Sc2S (P-3m1), uniaxial strain ε = +2.4% along [1-100] by PBEsol → softest optical mode frequency at q = 0 (negative if unstable) 178.7 cm^-1
KHgInBr6 (P312) by PBEsol (remark: doubtful) → hole effective mass (harmonic mean over directions) 2.402 m_0
TlInSeCl6 (I-4), -2.4% strain along [001], no Poisson relaxation by HSE06 → computed band gap 2.76 eV
rhombohedral KNbO3 by HSE12s → computed minimum direct energy gap 4.870 eV
wurtzite AlAs by PBEsol → softest optical mode frequency at q = 0 (negative if unstable) 66.85 cm^-1, direction-averaged lattice contribution to the thermal conductivity at room temperature 59.55 W/(m·K), 300 K lattice thermal conductivity (LTC) transverse to the c axis 59.58 W/(m·K), lattice thermal conductivity in the c direction at room temperature 59.49 W/(m·K), mean phonon thermal conductivity κph at room temperature, excluding phonon-isotope scattering 59.55 W/(m·K) [lab value: AlAs (F-43m): thermal conductivity = 0.8 W/(cm K) (300 K); AlAs (zincblende, F-43m): thermal conductivity = 0.8 W/(cm K)]
Rh2GaSi2 (C2/m) by PBEsol → N(E) within ~0.4 eV of EF 0.250 states/eV per atom, Γ-point frequency of the computational cell's topmost phonon branch 398.6 cm^-1
ZnScGaSe3Te (P1) by HSE12 → computed minimum direct energy gap 3.078 eV
SrRhGa (P4/nmm) by r2SCAN → E_form -0.70 eV atom⁻¹
RbLaTl2Br6 (R3) by MACE-MPA-0 (machine-learned potential) → GH 2.73 GPa, E_VRH 7.52 GPa, elastic tensor component C11 15.50 GPa, elastic tensor component C12 11.05 GPa, elastic tensor component C13 7.79 GPa, elastic tensor component C33 10.72 GPa
In2GaAlAs4 (Pmm2) by evGW0@r²SCAN → computed minimum direct energy gap 1.083 eV
Ba2Sr2Ag (P4/mmm), same cell size and shape as Ba2Sr2Cu by rMS-RPBEl → N(E) within ~0.2 eV of EF 0.984 states/eV per atom
hexagonal WSi2 (P6222), +0.5% uniaxial strain along [1-100] by MACE-MPA-0 (machine-learned potential) (remark: without LO-TO splitting) → highest Γ-point phonon frequency 431 cm^-1 [lab value: WSi2 (I4/mmm): highest zone-centre phonon = 450 cm⁻¹ (film, Raman scattering)]
In2Ga2PSb3 (P3m1) by PBEsol → volume 29.2 Å3/atom
VNbP2 (Pmc21) by PET-MAD-S 1.6 (machine-learned potential) → E_form -0.89 eV atom⁻¹
VSnO4 (I41md) by vdW-DF-cx → volume 11.2 Å3/atom
CaGa3Al4 (P4/mmm) by N12 → volume 18.8 Å3/atom
ScAsTe (P4/nmm) by BEEF-vdW → N(E) within ~0.2 eV of EF 0.351 states/eV per atom
Ca2RhPt3 (R-3m), shear strain of +4.5% between the [1-100] and [0001] directions by r2SCAN (remark: without LO-TO splitting) → highest Γ-point phonon frequency 243 cm^-1
Sn2Si3Ge5 (R3m), +0.75% shear strain between [0001] and [1-100] by r2SCAN (remark: without LO-TO splitting) → highest Γ-point phonon frequency 393 cm^-1
ScPt6In (P4/mmm) by WC (remark: doubtful: it includes the strain energy of another functional's geometry) → E_form -0.74 eV atom⁻¹
AgTlTe (Pnma), (001) biaxial strain, ε = +1.6% by r2SCAN → computed band gap 0.88 eV
BaSrMg4As4 (C2/m) by LDA → GH 38.00 GPa, E_VRH 92.27 GPa, Γ-point frequency of the computational cell's topmost phonon branch 309.1 cm^-1, polycrystalline Poisson's ratio ν (Hill average) 0.214, polycrystalline longitudinal sound velocity 5.005 km/s, polycrystalline transverse sound velocity 3.019 km/s
Au2Ag3 (C2/m) by HSE06 (remark: without LO-TO splitting) → highest Γ-point phonon frequency 144 cm^-1
Cd2SnSiN4 (I-4) by mBEEF → volume 13.7 Å3/atom